| Compound | Space group | Case | Method | Result | measured |
|---|---|---|---|---|---|
| tetragonal PbSr4Te5 | I4/m | - | HSE06 | calculated lowest direct bandgap 2.44 eV | - |
| orthorhombic Ir2S3 | Pbcn | nonmagnetic calculation | r²SCAN+rVV10 | calculated lowest direct bandgap 1.15 eV | - |
| monoclinic Cu2Ni7O12 | C2/m | - | r²SCAN+U | calculated lowest direct bandgap 0.69 eV | - |
| orthorhombic BaF5Tl | Pmn21 | - | HSE06 | calculated lowest direct bandgap 4.38 eV | - |
| BaPoO3 | Imma | - | r²SCANh | calculated lowest direct bandgap 0.41 eV; calculated density 7.78 g/cm³; formation energy with respect to competing phases -20 meV per atom | - |
| Li2NiO2 | P-3m1 | - | r²SCAN+U | calculated lowest direct bandgap 4.07 eV | - |
| orthorhombic ordered In0.25Ga0.75N | Pmc21 | - | HSE06 | calculated lowest direct bandgap 2.25 eV | In0.25Ga0.75N (alloy, wurtzite, P63mc): band gap 2.71 eV (film, spectroscopic ellipsometry) |
| monoclinic Cd3CuO4 | C2/m | - | r²SCAN+U | calculated lowest direct bandgap 0.33 eV | - |
| hexagonal BN3Zn3 | P63/m | - | r²SCAN | calculated lowest direct bandgap 1.66 eV | - |
| orthorhombic BiGaO3 | Pmc21 | - | HSE06 | calculated lowest direct bandgap 3.92 eV | - |
| orthorhombic BaO7Te2 | Cmcm | - | r²SCAN | calculated lowest direct bandgap 1.62 eV | - |
| trigonal O8SSc2Se2Zr4 | P-3m1 | - | HSE06 | calculated lowest direct bandgap 2.22 eV; calculated E_g (with SOC) 1.71 eV | - |
| tetragonal Fe2LiO4Rb | I4/mmm | - | r²SCAN+U | calculated lowest direct bandgap 2.94 eV | - |
| monoclinic GeMoSe5 | Pc | - | r²SCAN+rVV10 | calculated lowest direct bandgap 1.48 eV | - |
| monoclinic Al4GeO8 | C2/m | - | HSE06 | calculated lowest direct bandgap 6.05 eV; calculated density 4.00 g/cm³; formation energy with respect to competing phases 13 meV per atom | Al4GeO8 (phase not stated): density 3.63 g/cm³ |
| YIn2N3 | Cmc21 | - | r²SCAN | calculated lowest direct bandgap 1.65 eV | - |